Computed values

With PBEsol, we obtain for YCu (P63/mmc) (remark: without LO-TO splitting) a maximum zone-center phonon frequency (no LO-TO splitting) of 297 cm^-1. With r2SCAN, we obtain for Ba₂CuZn (R3m, #160) (under 4.5 GPa pressure) (remark: without LO-TO splitting) a maximum zone-center phonon frequency (no LO-TO splitting) of 159 cm^-1. With r2SCAN, we obtain for IrRhAgGa (F4̄3m, #216) (remark: without LO-TO splitting) a maximum zone-center phonon frequency (no LO-TO splitting) of 218 cm^-1. Calculations on YCo₄Ga (F4̄3m, #216) with SevenNet-0 (machine-learned potential) (remark: without LO-TO splitting) yield a maximum zone-center phonon frequency (no LO-TO splitting) of 296 cm^-1. Calculations on ordered Sr₀.₅Ba₀.₅S₀.₅Se₀.₅ (R3m, #160) with r2SCAN (remark: without LO-TO splitting) yield a maximum zone-center phonon frequency (no LO-TO splitting) of 201 cm^-1. Calculations on Pd₈Te (I4/mmm, #139) with GFN1-xTB (tight binding) (remark: without LO-TO splitting) yield a maximum zone-center phonon frequency (no LO-TO splitting) of 182 cm^-1. Experimentally, unstrained Al2O3 (corundum, R-3c) has a highest zone-centre phonon of 751 cm⁻¹ (ceramic, Raman backscattering). With PBEsol, we obtain for aluminum(III) oxide (R3m, #160) ((0001) plane strained biaxially by +3%) (remark: without LO-TO splitting) a maximum zone-center phonon frequency (no LO-TO splitting) of 730 cm^-1. Calculations on CsCaCO₃F (P6̄m2, #187) with r2SCAN (remark: without LO-TO splitting) yield a maximum zone-center phonon frequency (no LO-TO splitting) of 1474 cm^-1. With SevenNet-0 (machine-learned potential), we obtain for LiBiTi₂O₆ (P4mm, #99) (remark: without LO-TO splitting) a maximum zone-center phonon frequency (no LO-TO splitting) of 790 cm^-1. Calculations on HfTaNi4Si4 (Cmmm) (at 15 GPa) with HSE06 (remark: without LO-TO splitting) yield a maximum zone-center phonon frequency (no LO-TO splitting) of 597 cm^-1. Calculations on RbLiZnO₂ (I4̄m2, #119) with PBEsol (remark: without LO-TO splitting) yield a maximum zone-center phonon frequency (no LO-TO splitting) of 529 cm^-1. With rVV10, we obtain for Pt₃Se₄Te₂ (P3̄m1, #164) (remark: without LO-TO splitting) a maximum zone-center phonon frequency (no LO-TO splitting) of 199 cm^-1.